Computed values

crystal & symmetry & system & experiment & functional & remark & result \\
\hline
Na3PS4 & P-421c & at 1.5 GPa & Na3PS4 (P-421c) at ambient pressure: volume = 21.44 Å³/atom (300 K, diffraction) & PET-OMat-S (machine-learned potential) & - & average volume per atom 20.7 Å3/atom \\
Zr$_2$MoN$_3$ (zirconium molybdenum nitride) & Immm, no. 71 & - & - & SevenNet-l3i5 (machine-learned potential) & - & lowest zone-center optical phonon frequency (negative if imaginary) -126.7 1/cm \\
MnCdSn$_2$O$_6$ (manganese cadmium tin oxide) & R3, no. 146 & - & - & MACE-MPA-0 (machine-learned potential) & without LO-TO splitting & highest phonon wavenumber at q = 0 (without LO–TO splitting) 578 1/cm \\
SnWTe$_4$ (tin tungsten telluride) & P3m1, no. 156 & - & - & rev-vdW-DF2 & - & DOS near E$_F$ (about ±0.2 eV) 0.587 states/eV per atom \\
wurtzite boron nitride & - & -0.8% biaxial strain in the (11-20) plane & unstrained BN (F-43m): volume = 5.91 Å³/atom (diffraction) & GFN1-xTB (tight binding) & - & average volume per atom 5.8 Å3/atom \\
Co-Cu-Sn-Bi compound CoCuSnBi & P3m1, no. 156 & on the lattice of AuCuSnBi & - & rSCAN & doubtful & Fermi-surface average of v$_F$ 5.039 10⁵ m/s \\
SnSi$_5$ (tin silicide) & Imm2, no. 44 & -3% biaxial strain in the (001) plane, other dimensions held & - & GFN1-xTB (tight binding) & - & ΔE vs. the undeformed cell 26.68 meV per atom; average in-plane normal stress (+ tensile, − compressive) -6.538 GPa \\
Li$_5$PO & F$\bar{4}$3m, no. 216 & - & - & PBE & - & harmonic mean of the directional hole effective masses 0.307 m0 \\
MgVPCl & P4/mmm, no. 123 & -2.25% biaxial strain in the (001) plane & - & PBE & - & cell length a 3.641 Å; c 5.144 Å; ρ 3.449 g/cm3; avg. NN distance r$_{NN}$ 2.572 Å; smallest first-neighbour distance of chlorine 2.572 Å; maximum distance from Cl to its first-shell neighbors 2.575 Å \\
Ca2HfSnO6 & Amm2 & - & - & PBE & - & electron effective mass m* 0.37 m0 \\
CoPd & P-6m2 & - & CoPd (phase not stated): ordered moment = 2 μB (for Co, neutron diffraction) & PBE & - & DOS near E$_F$ (about ±0.2 eV) 1.070 states/eV per atom; Fermi-surface average of v$_F$ 3.226 10⁵ m/s; spin polarization around the Fermi energy -74.85 %; highest spin magnetic moment among all atomic sites 1.921 μ_B \\
LiIr$_6$P$_4$ (lithium iridium phosphide) & P$\bar{6}$m2, no. 187 & - & - & WC & - & DOS near E$_F$ (about ±0.4 eV) 0.406 states/eV per atom \\
Cd$_3$SeTe$_2$ & P3m1, no. 156 & - & - & PBEsol & - & average volume per atom 32.2 Å3/atom \\
InGaS$_2$ (indium gallium sulfide) & P6$_3$mc, no. 186 & - & - & PET-OMAD-S+D3(BJ) (machine-learned potential) & - & isotropic shear modulus μ (Hill approximation) 21.50 GPa; Young's modulus (Voigt–Reuss–Hill average) 54.97 GPa; single-crystal elastic constant C11 95.38 GPa; single-crystal elastic constant C12 34.76 GPa; single-crystal elastic constant C13 18.05 GPa; single-crystal elastic constant C33 57.01 GPa \\
K$_2$TaNbO$_6$ (potassium tantalum niobium oxide) & P4/mmm, no. 123 & +3% shear strain between [110] and [001] & - & PBE & doubtful & harmonic mean of the directional hole effective masses 1.455 m0 \\
VSSe & - & atomically thin sheet & - & PBEsol & - & avg. NN distance r$_{NN}$ 2.381 Å; separation of the outermost nuclei along the surface normal 3.070 Å; cell length a 3.205 Å; mean V-site bond distance (CN = 6) 2.406 Å \\